{"compound": "laitakarite (Bi4Se3)", "system": "-3% strain applied along the [1-100] axis", "method": "SCAN+rVV10", "volume [Å³/atom]": 29.9, "lab value": "unstrained Bi4Se3 (R-3m): volume 30.08 Å³/atom (diffraction)"}
{"compound": "tetragonal Al4YZn3", "space_group": "P4/mmm, #123", "method": "HSE06 hybrid DFT", "volume [Å³/atom]": 18.3}
{"compound": "Mg2Zn2SeTe3", "space_group": "Cm", "method": "AM05", "volume [Å³/atom]": 30.0}
{"compound": "tetragonal PtS", "space_group": "P42/mmc, #131", "system": "-1.6% (110) biaxial strain", "method": "HSE06 hybrid DFT", "volume [Å³/atom]": 18.5, "lab value": "unstrained PtS (P42/mmc): volume 18.36 Å³/atom (diffraction)"}
{"compound": "TiIrCu2", "space_group": "P4/nmm", "method": "optPBE-vdW", "volume [Å³/atom]": 14.0}
{"compound": "cubic Al2RuZr", "space_group": "F-43m, #216", "method": "r2SCAN meta-GGA", "volume [Å³/atom]": 15.9}
{"compound": "monoclinic MgPd10Zn", "space_group": "C2/m, #12", "method": "DFT (PBEsol)", "volume [Å³/atom]": 14.5}
{"compound": "tetragonal MoPt4W", "space_group": "P4/mmm, #123", "system": "+1.6% strain applied along the [001] axis", "method": "TPSS", "volume [Å³/atom]": 15.4}